DFT results

HSE06 hybrid DFT gives La4CuZn (P4/mmm) a computed VBM–CBM gap of 0.00 eV.
HISS predicts that ordered Hf0.75Zr0.25GeSb (I4mm) has a computed VBM–CBM gap of 0.00 eV.
HISS gives HfZrAuAg (P4mm) a computed VBM–CBM gap of 0.00 eV.
DD-RSH-CAM predicts that cinnabar-type cadmium telluride (P3_121) has a computed VBM–CBM gap of 0.99 eV. As measured, CdTe (F-43m) has a band gap of 1.59 eV (single crystal, 0 K, band-edge photoluminescence).